Crystal, Symmetry, System, Functional, Atomic volume [Å³ per atom], measured
Ru2CoSn, Pm-3m, -, DFT (PBEsol), 14.2, -
indium gallium nitride (In5GaN6), P3m1, -, DFT (PBEsol), 14.8, -
WMoN2, P-3m1, -0.5% biaxial strain in the (0001) plane, MACE-MPA-0 (machine-learned potential), 9.9, -
beta-Ga2O3, C2/m, +3% uniaxial strain along [010], GFN1-xTB (tight binding), 11.3, "unstrained Ga2O3 (C2/m): volume = 10.44 Å³/atom (273 K, diffraction)"
cadmium telluride (CdTe), -, -, MS2, 34.2, volume = 34.01 Å³/atom (diffraction)
Ge2Sn, P3m1, -, DFT (PBE), 27.9, -
indium sulfide (InS), P63mc, -, DFT (PBE), 29.1, InS (Pnnm): volume = 23.29 Å³/atom (diffraction)
Hg2AsF, R3m, at 2 GPa, DFT (PBE), 24.6, -